Calculated properties

r2SCAN+D3 predicts that SnCaO3 (space group Pnma, no. 62) has an isotropic shear modulus of 90.4 GPa, an isotropic Young's modulus of 230 GPa, an isotropic Poisson's ratio of 0.274, an elastic constant C11 of 310 GPa, an elastic constant C12 of 105 GPa and an elastic constant C13 of 125 GPa. As measured, it has a shear modulus of 89.3 GPa (powder, ultrasonic interferometry).

optB86b-vdW predicts that eta-carbide-type Ni2Ti4O has an isotropic shear modulus of 68.1 GPa, an isotropic Young's modulus of 181 GPa, an isotropic Poisson's ratio of 0.331, an elastic constant C11 of 270 GPa, an elastic constant C12 of 133 GPa and an elastic constant C13 of 133 GPa. As measured, Ni2Ti4O (phase not stated) has a Young's modulus of 261.9 GPa (reaction phase in brazed joint, nanoindentation).

DFT (PBE) predicts that gupeiite (Fe3Si) has an isotropic shear modulus of 97.9 GPa, an isotropic Young's modulus of 256 GPa, an isotropic Poisson's ratio of 0.307, an elastic constant C11 of 292 GPa, an elastic constant C12 of 184 GPa and an elastic constant C13 of 184 GPa. In experiments on Fe3Si (Fm-3m), the shear modulus is 88 GPa (experimental value quoted from Rausch and Kayser), the Young's modulus is 203.07 GPa, the C11 is 232 GPa (single crystal, 293 K, ultrasonic) and the C12 is 156 GPa (single crystal, 293 K, ultrasonic).

RPBE gives BaB6 (space group Pm-3m) an isotropic shear modulus of 125 GPa, an isotropic Young's modulus of 287 GPa, an isotropic Poisson's ratio of 0.151, an elastic constant C11 of 368 GPa, an elastic constant C12 of 22.3 GPa and an elastic constant C13 of 22.3 GPa. In experiments on it, the Young's modulus is 385 GPa (298 K).